tetragonal Sr2RuNbO6 in I4/m, (001) biaxial strain, ε = -1% | PBEsol | magnetic moment per atom: 0.10 μB per atom
rhombohedral Mn2FeTe3 in R-3c, under 8 GPa pressure | PBE | magnetic moment per atom: 0.78 μB per atom
Mn2ZnTe3 in P-3m1, -1.5% uniaxial strain along [0001] | PBE | magnetic moment per atom: 1.38 μB per atom
hexagonal MoVS4 in P-6m2 | r²SCAN | magnetic moment per atom: 0.15 μB per atom
tetragonal ScHfCo2 in P4/mmm, P4/mmm configuration, 33% heteroatomic pairs | PBE (remark: doubtful) | magnetic moment per atom: 0.30 μB per atom
L12 Pt3Fe | PBEsol | magnetic moment per atom: 1.08 μB per atom [lab value: Fe0.25Pt0.75 (alloy, Fm-3m): saturation moment per atom = 0.94 μB (4.2 K, magnetization)]
rhombohedral RhCo in R-3m, uniaxial [0001] strain of -0.8% | PBEsol (remark: doubtful) | magnetic moment per atom: 1.02 μB per atom
monoclinic Li2MoCo3O8 in Cc | PBE+U | magnetic moment per atom: 0.07 μB per atom
cubic Ni2CuAg in F-43m | LDA | magnetic moment per atom: 0.06 μB per atom
monoclinic CrBiMoSb3 in Pm | r²SCAN | magnetic moment per atom: 0.80 μB per atom
MgCuF4 in Cmmm | revTPSS | magnetic moment per atom: 0.17 μB per atom
trigonal Mn2PBr in P3m1, using the Mn2PI cell parameters | HSE03 | magnetic moment per atom: 0.00 μB per atom
cubic Co3Fe in Pm-3m | r²SCAN | magnetic moment per atom: 2.04 μB per atom
tetragonal CoCu2Al in P4/mmm, using the RuCu2Al cell parameters | LDA | magnetic moment per atom: 0.32 μB per atom
monoclinic Fe5ZnO8 in Cm | PBE+U | magnetic moment per atom: 1.00 μB per atom [lab value: Zn0.5Fe2.5O4 (alloy, spinel, Fd-3m): saturation moment per atom = 0.829 μB]
V2IrNiSi2 in R3m, on the lattice of V2CoNiSi2 | SCAN | magnetic moment per atom: 0.17 μB per atom
hexagonal Eu2AgCuAs2 in P-6m2 | PBEsol | magnetic moment per atom: 2.33 μB per atom
perovskite RbMnF3, (001) biaxial strain, ε = -4.5% | PBE+U | magnetic moment per atom: 0.00 μB per atom
rhombohedral Cs2Co3SnF12 in R-3m | PBE+U | magnetic moment per atom: 0.17 μB per atom
Fe5Si3 in P63/mcm, -2% biaxial strain in the (0001) plane | RPBE | magnetic moment per atom: 0.96 μB per atom [lab value: unstrained Fe5Si3 (D8_8 (Mn5Si3 type), P63/mcm): saturation moment per atom = 0.606 μB (0 K)]
NiAu4 in Im-3m, on the lattice of NiHg4 | r²SCAN | magnetic moment per atom: 0.10 μB per atom
TiVO4 in Cmmm, +1.6% biaxial strain in the (100) plane | PBEsol | magnetic moment per atom: 0.17 μB per atom
orthorhombic CaRuO3 in Pnma, uniaxial [100] strain of -1.6% | PBEsol | magnetic moment per atom: 0.23 μB per atom
MnTiCl6, 2D form, isotropic in-plane strain of -1.2% | PBE+D2 | magnetic moment per atom: 0.62 μB per atom